DFT results

* YMn2Ga2C (P4/mmm): OFR2 electronic DOS in a window of about ±0.2 eV centered on the Fermi energy 0.534 states/eV per atom, near-E_F spin polarization 26.40 %, largest atomic spin magnetic moment 2.712 Bohr magnetons
* CdZn3Se3Te (Pmm2): HISS calculated energy gap 2.16 eV
* CoSi (Pnma): hybrid DFT (HSE06) (remark: without LO-TO splitting) highest optical phonon frequency at Γ 439 cm^-1; vs lab value: CoSi (B20 cubic, P213): highest zone-centre phonon 423.4 cm⁻¹ (single crystal, 40 K, inelastic neutron scattering)
* BaMg4Sn2Si (P4/mmm), on the lattice of BaMg4Ge2Si: r²SCAN+SOC electronic DOS in a window of about ±0.2 eV centered on the Fermi energy 0.165 states/eV per atom